Computed values

orthorhombic MgSiN2, +1% (010) biaxial strain; PET-OMAD-S (machine-learned potential); volume per atom 11 A^3/atom
InAl3AsP3 (space group Cm); DFT-PBEsol; volume per atom 22 A^3/atom
LiNaCl2 (space group #166), under an applied pressure of 9 GPa; MACE-MPA-0 (machine-learned potential); volume per atom 16 A^3/atom
alpha-TeO2 (space group P41212); optB88-vdW; volume per atom 15 A^3/atom [expt.: volume 14.70 Å³/atom (diffraction)]
B1 CsCl; DFT-PBEsol; volume per atom 41 A^3/atom [expt.: volume 43.24 Å³/atom (diffraction)]
SnGe2Te3 (space group #123), under an applied pressure of 6 GPa; DFT-r2SCAN; volume per atom 26 A^3/atom
Sn4Ge3 (space group #12), +2.4% (010) biaxial strain; DFT-PBE; volume per atom 26 A^3/atom
Ir3Co5 (space group #42), -1.2% (100) biaxial strain; SevenNet-0 (machine-learned potential); volume per atom 12 A^3/atom
HfTi5C3N3 (space group #8); DFT-r2SCAN; volume per atom 10 A^3/atom
ZnCdSSe (space group Pm), +1% uniaxial strain along [010]; DFT-PBE; volume per atom 25 A^3/atom
Co3Ni3PdZn (space group #99), -0.5% (110) biaxial strain; DFT-PBEsol; volume per atom 11 A^3/atom
Al6PAs5 (space group #8); PET-MAD-S 1.6 (machine-learned potential); volume per atom 23 A^3/atom
Co6HfZr2Si6 (space group C2/m), +3% biaxial strain in the (100) plane; SevenNet-l3i5 (machine-learned potential); volume per atom 14 A^3/atom
β-Mn2V2O7 (space group #12), +1.5% axial strain in the [100] direction; DFT-PBE; volume per atom 13 A^3/atom [expt.: unstrained Mn2V2O7 (C2/m): volume 12.85 Å³/atom (diffraction)]
Sc2GaAlO6 (space group Cm); WC; volume per atom 11 A^3/atom
MoCo4Ni3 (space group #115); MACE-MPA-0 (machine-learned potential); volume per atom 11 A^3/atom
cubic SrRuO3, under an applied pressure of 2.5 GPa; DFT-PBEsol; volume per atom 12 A^3/atom [expt.: SrRuO3 (Pnma) at ambient pressure: volume 12.08 Å³/atom (diffraction)]
ZrRu2Nb2N5 (space group #44), under an applied pressure of 5 GPa; MACE-MPA-0 (machine-learned potential); volume per atom 11 A^3/atom
MoCo3GeSi3 (space group #146); DFT (LDA); volume per atom 12 A^3/atom
K6NiBi3Sb2 (space group #59); DFT-PBE; volume per atom 40 A^3/atom
fcc Au, +3% (001) biaxial strain; SevenNet-0 (machine-learned potential); volume per atom 18 A^3/atom [expt.: unstrained Au (Fm-3m): volume 16.88 Å³/atom (293 K, diffraction)]
Na2ScBiSb (space group P4/nmm), at 0.5 GPa; DFT-PBEsol; volume per atom 30 A^3/atom
YNbCoAu (space group #38), +1.5% axial strain in the [001] direction; SevenNet-l3i5 (machine-learned potential); volume per atom 19 A^3/atom
Li2TaNbO6 (space group R3), R3 order with 23% unlike pairs; DFT-PBEsol; volume per atom 12 A^3/atom